Calculated properties

We ran optB86b-vdW on HfTiPt2W2 (Imm2, no. 44) (fixed HfTiNi2W2 cell) and found that its density of states within about 0.2 eV of the Fermi level is 0.918 states/eV per atom.
We ran DFT-r2SCAN on CoNiAgIr (Pmm2, no. 25) ([010] axis strained uniaxially by +0.5%) and found that its longest distance from Ni to its first shell of neighbours is 3.038 Å and its mean transverse strain is -0.171 %.
We ran PBEsol+D3 on ordered Mg0.75Zn0.25S (Cmmm, no. 65) and found that its energy of formation is -1.3 eV/atom.
We ran DFT-r2SCAN on CaIrO3-type MgGeO3 ([010] axis strained uniaxially by +2.25%) and found that its static permittivity is 24. As measured, unstrained MgGeO3 (Pbca) has a static permittivity of 6.8 (polycrystal, microwave dielectric measurement).
We ran DFT-HSE06 on Nb2Pt (I4/mcm, no. 140) (under biaxial strain of +1.6% in the (001) plane) and found that its calculated band gap is 0.0 eV. As measured, unstrained Nb2Pt (P42/mnm) has a band gap of 0 eV (a metal, no gap).
When L12 NbZn3 (Pm-3m) is calculated with rVV10, the volume is 15 Å³/atom. In experiments on NbZn3 (Pm-3m), the volume is 15.22 Å³/atom (diffraction).
We ran DFT-PBEsol on In2HgTe2 (P21/m) and found that its bulk modulus is 36 GPa.
When HfPdTe4 (P-3m1, no. 164) is calculated with OFR2, the energy of formation is -0.6 eV/atom.
When MgZr2Rh (P4mm) (at 4.5 GPa) is calculated with DFT-PBEsol, the lowest optical phonon at the zone centre (negative if imaginary) is 134.9 cm⁻¹.
We ran r2SCAN+SOC on CdSn2I6 (C2/m) (+0.5% uniaxial strain along [100]) and found that its calculated band gap is 1.8 eV.
When Ta3W2Ti (P4/mmm) is calculated with DFT-r2SCAN, the volume is 17 Å³/atom.
When CaLaAsTe (R3m, no. 160) is calculated with DFT-r2SCAN, the mean electron mass is 0.37 m_e.